lead scandium selenide (Pb₂Sc₂Se₅) in No. 164, P3̄m1 chemical order, 43% hetero-pairs | rev-vdW-DF2 | calculated band gap 0.0 eV
gallium aluminum arsenide (Ga₂AlAs₃) in No. 44, uniaxial strain ∥ [010]: -1.6% | GGA-PBEsol | lattice constant a 4.027 Å | b 11.88 Å | cell parameter along the c axis 5.726 Å | calculated density 4.743 g/cc | mean distance to the closest neighbouring atom 2.451 Å | minimum first-shell distance around As 2.448 Å
bismuth aluminum oxide (BiAlO₃) in No. 194, at the lattice parameters of InAlO₃ | PBEsol+D3(BJ) | calculated minimum direct energy gap 1.769 eV
tungsten molybdenum oxide (W₂MoO₉) in No. 65, +2.25% shear, axes [010] and [100] | GGA-PBEsol (remark: doubtful: the gap is so narrow that the bands may be inverted) | hole eff. mass (directional harmonic avg.) 1.840 m0
Janus PtSSe, (0001) in-plane biaxial strain of +2.4% | PBE+D3(BJ) (remark: doubtful) | DOS near E_F (about ±0.2 eV) 0.161 states/eV per atom
4H-ZnS, starting from P63mc structure 2 | GGA-PBE | V/N 20 Å³/atom; vs expt.: volume = 19.81 Å³/atom (4-layer polytype, diffraction)
rubidium thorium fluoride (Rb₂ThF₆) in No. 189, at the lattice parameters of K₂ThF₆ | GGA-PBEsol | wavenumber of the lowest-lying optical phonon at the Brillouin zone centre (negative if imaginary) 63.79 1/cm | mean high-frequency relative permittivity 2.526 | directionally averaged long-wavelength refractive index 1.589 | birefringence n_∥ − n_⊥ relative to the optic axis 0.034
LiNi2O2F in P4/nmm | r²SCAN | largest atomic spin magnetic moment 1.610 Bohr magnetons
InSbS₃, isolated sheet | rSCAN (remark: doubtful) | E_vac − E_CBM 5.3 eV
Dy-Fe-Al compound DyFe₂Al₁₀ in No. 63 | GGA-PBE | heat of formation -0.4 eV atom⁻¹
lithium gold sulfide (LiAuS₂) in No. 58 | LDA | B_0 53 GPa
Li₃SbS₄ in No. 217 | LAK | V/N 21 Å³/atom